Compound  Symmetry  Case  Theory  Remark  Result  experiment
BiAl4As2Sb  R3m  (11-20) slab, 8.5 Å thick film  PBE+D3  doubtful: it includes the strain energy of another functional's geometry  specific surface energy 0.67 J/m2  -
LiBiCl4  C2/m  sheet, 2 layers  RPBE+D3  -  valence band maximum below the vacuum level 7.37 eV  -
LiNaO  Pnma  -  PBE  -  ΔHf -1.48 eV per atom  -
ordered Mg0.75Zn0.25O  R-3m  neutral V_Zn defect, relative to the pure elements, supercell of 32 atoms  SevenNet-0 (machine-learned potential)  -  defect formation enthalpy ΔHf 4.75 eV  -
Ti4Hf2C3N3  P1  neutral H_i defect, relative to the pure elements, supercell of 24 atoms  PET-OMat-S (machine-learned potential)  -  defect formation enthalpy ΔHf 1.27 eV  -
SnGeSi2O8  C2  -  PBE  -  cell volume per atom 16.2 Å^3/atom  -
wurtzite CdS  -  Al_Cd defect, 1/18 substitution  PBEsol  -  calculated largest gap near EF 1.103 eV; calculated HOMO-LUMO gap 0.000 eV  undoped CdS (wurtzite, P63mc): band gap = 2.42 eV (at Γ)
SnPbTe3  R3m  (11-20) slab, 8.7 Å thick film  optB88-vdW  -  CBM depth below vacuum 4.44 eV  -
CaHF  F-43m  -  PBE  -  cell volume per atom 13.7 Å^3/atom  -
anatase HfO2  I41/amd  (001) surface, 5.3 Å film  PBE  -  valence band maximum below the vacuum level 5.85 eV  -
NbTa2N3  Amm2  (010) slab, 4.4 Å thick film  PBE  doubtful: it includes the strain energy of another functional's geometry  specific surface energy 3.12 J/m2  -
ordered PbSe0.2Te0.8  I4/mmm  neutral V_Te defect (site 1 of 2), 30-atom simulation cell  PBEsol  -  average nearest-neighbor outward relaxation at the defect site -0.112 Å; largest host-atom relaxation distance 0.235 Å  -
Ge3Si2C  P3m1  neutral V_C defect, 24-atom simulation cell  LDA  -  density of states within about 0.4 eV of the Fermi energy 0.214 states/eV per atom  -
InAlPAs  Pm  -  RPBE  -  calculated electronic band gap 1.38 eV  -
NiSrO2  Cmcm  (001) slab, 7.4 Å thick film  LDA  -  valence band maximum below the vacuum level 3.22 eV  -
SrSnS3  Pnma  -  PBEsol  -  calculated largest gap near EF 0.676 eV; calculated HOMO-LUMO gap 0.676 eV  -
Ti2CaSrO6  I-42m  (100) slab, 10.8 Å thick film  PBE  -  valence band maximum below the vacuum level 6.10 eV  -
Ni3Pt2Co  -  (100) film, ca. 13 Å thick, in the ordered crystal's own setting  PBE  -  density of states within about 0.2 eV of the Fermi energy 1.393 states/eV per atom; spin polarization near the Fermi level -70.83 %; largest atomic spin magnetic moment 2.047 Bohr magnetons  -
Ag2SrSi2  I4/mmm  (100) slab, 8.8 Å thick film  PBE  doubtful  density of states within about 0.2 eV of the Fermi energy 0.416 states/eV per atom  -
Y2PCl3  P4/mmm  -  PBEsol  -  ΔHf -1.81 eV per atom  -
HfGeSi2O8  Pmmm  -  PBE  -  B0 226 GPa  -
2H-SiC  P63mc  neutral V_C defect, 48-atom simulation cell, C-rich chemical potentials  MACE-MPA-0 (machine-learned potential)  -  defect formation enthalpy ΔHf 3.30 eV  -
Sn4Ge4Te9S3  P1  -  rVV10  -  density 5.151 g/cm³; average distance from each atom to its closest neighbor 2.576 Å; a 7.771 Å; lattice constant b 8.032 Å; c-axis lattice parameter 10.69 Å; mean nearest-neighbour distance of S 2.289 Å  -
zinc-blende GaP  F-43m  (110) surface, 15.4 Å film  rSCAN  -  valence band maximum below the vacuum level 5.64 eV  ionisation energy = 6.01 eV ((110) face)
fcc Ag  -  (001) slab, 4.0 Å thick film  PBE  -  density of states within about 0.2 eV of the Fermi energy 0.314 states/eV per atom  -
alpha-Ga2O3  -  -  PBEsol  -  cell volume per atom 9.7 Å^3/atom  Ga2O3 (C2/m): volume = 10.44 Å³/atom (273 K, diffraction)
Al2Co  P-3m1  neutral Al_Co defect, 27-atom simulation cell  PBEsol  -  average nearest-neighbor outward relaxation at the defect site 0.166 Å; largest host-atom relaxation distance 0.174 Å  -
CoFeMo4B4  P4/m  -  PET-OMat-S (machine-learned potential)  -  ΔHf -0.43 eV per atom  -
AlCuAg2  Cm  -  PBEsol  -  lowest ω_opt(Γ) (< 0 if imaginary) 66.99 cm^-1  -
TiWC  P3m1  (11-20) surface, 4.5 Å film  PBE  -  density of states within about 0.2 eV of the Fermi energy 0.780 states/eV per atom  -
Rh3Ru7  P3m1  Fe_Rh defect (site 2 of 3), dopant: Fe, 16.7%  PBEsol  doubtful  c-axis lattice parameter 21.21 Å; mean distance between the dopant and its 12 nearest neighbours 2.615 Å; relative change in volume per atom -0.910 %  -
R-phase FeBiO3  -  -  PBEsol  -  largest atomic spin magnetic moment 3.678 Bohr magnetons  ordered moment = 4.11 μB (rhombohedrally distorted perovskite, single crystal, for Fe)